DFT results

Within HISS, the neutral P vacancy in Cu₅PdBaP₂ (space group No. 123) (36-atom supercell) is found to have an electronic density of states near the Fermi level (within about 0.4 eV) of 0.173 states/eV per atom.

Within DFT (r2SCAN), Ni₄Hf₃As₄ (space group No. 1) is found to have an electronic density of states near the Fermi level (within about 0.4 eV) of 0.318 states/eV per atom.

Within r2SCAN+SOC, an Au-for-Pt substitution in Pd₃Pt (space group No. 187) (25% Au-doped) is found to have an electronic density of states near the Fermi level (within about 0.4 eV) of 1.566 states/eV per atom.

Within DFT-LDA, the neutral Al vacancy (10-fold site) in Al₅Pd (space group No. 140) (48-atom supercell) is found to have an electronic density of states near the Fermi level (within about 0.4 eV) of 0.306 states/eV per atom.

Within DFT (PBEsol), the neutral Hf vacancy in Zr₂HfN (space group No. 71) (36-atom supercell) is found to have an electronic density of states near the Fermi level (within about 0.4 eV) of 0.668 states/eV per atom.

Within HSE12s, PdNiGe (space group P4/nmm) is found to have an electronic density of states near the Fermi level (within about 0.4 eV) of 0.141 states/eV per atom.

Within DFT (PBEsol), Ni₅Pt₃ (space group No. 160) is found to have an electronic density of states near the Fermi level (within about 0.4 eV) of 1.480 states/eV per atom, a spin polarization near EF of -54.92 % and a largest on-site spin moment of 0.798 μ_B.

Within DFT (PBEsol), D03 Fe₃Si is found to have an electronic density of states near the Fermi level (within about 0.4 eV) of 0.927 states/eV per atom, a spin polarization near EF of 18.10 %, a largest on-site spin moment of 2.441 μ_B, a magnetocrystalline anisotropy per atom (positive favours an easy axis over an easy plane) of 0.000 meV/atom, a MAE per unit volume (positive for easy-axis anisotropy) of 0.000 MJ/m³ and an orbital moment of the most magnetic element of 0.026 μ_B. When it is measured, the ordered moment is 1.35 μB (DO3 ordered, for Fe, polarized neutron diffraction) and the magnetic anisotropy constant is 0.0108 MJ/m³ (D0_3 (AlFe3 type), 0 K).

Within hybrid DFT (HSE06), CoRh₂Mo (space group No. 38) is found to have an electronic density of states near the Fermi level (within about 0.4 eV) of 0.438 states/eV per atom, a spin polarization near EF of 9.79 % and a largest on-site spin moment of 2.091 μ_B.

Within N12, a Ga-for-Sn substitution in Sn₂IrZr₆ (space group No. 189) (1 in every 6 substituted) is found to have an electronic density of states near the Fermi level (within about 0.4 eV) of 1.015 states/eV per atom.

Within DFT (PBEsol), a N-for-S substitution in Mn₂CuS₄ (space group No. 227) (6.25% N-doped) is found to have an electronic density of states near the Fermi level (within about 0.4 eV) of 0.479 states/eV per atom, a spin polarization near EF of -42.07 %, a net μ_spin per cell of 20.46 μ_B and a largest on-site spin moment of 2.424 μ_B.

The neutral Al vacancy (next to 6 Ag and 6 Al) in Al₃Cu₂Ag₃ (space group No. 156) (32-atom supercell) was studied in DFT (PBEsol), where its electronic density of states near the Fermi level (within about 0.4 eV) equals 0.306 states/eV per atom.

Within DFT (PBEsol), a Ge-for-In substitution in InSc₃C (space group No. 166) (1 in every 7 substituted) is found to have an electronic density of states near the Fermi level (within about 0.4 eV) of 0.280 states/eV per atom.

Within r2SCAN+D3(BJ)-ATM, the neutral N vacancy (next to 3 Nb and 3 Ta) in NbTa₂ZrN₄ (space group No. 187) (32-atom supercell) is found to have an electronic density of states near the Fermi level (within about 0.4 eV) of 0.334 states/eV per atom.

The neutral vanadium vacancy (site 4 of 4) in V₄MoSSe₉ (space group No. 160) (45-atom supercell) was studied in r2SCAN+D3(BJ), where its electronic density of states near the Fermi level (within about 0.4 eV) equals 0.279 states/eV per atom and its largest on-site spin moment equals 1.210 μ_B.

Within DFT (PBEsol), the neutral As vacancy in RuAsO₄ (space group No. 109) (24-atom supercell) is found to have an electronic density of states near the Fermi level (within about 0.4 eV) of 0.401 states/eV per atom.